r²SCAN gives rock-salt LaSb an atomic volume of 35 A^3/atom. In experiments on it, the volume is 34.35 Å³/atom (diffraction).
r²SCAN gives the (112) face of ZnMgS2 (P-4m2) (remark: on (112), next to S and Zn) a kinetic barrier to dissociation of surface-bound H2 with the r2SCAN meta-GGA of 1.29 eV, a DFT-r2SCAN reaction barrier for H2 dissociation starting from the free molecule and clean surface of 1.136 eV, a H2 dissociated-state energy with the fragments next to each other (r2SCAN meta-GGA) of 0.84 eV and an ETS(H2 dissociation, r²SCAN) of 1.14 eV.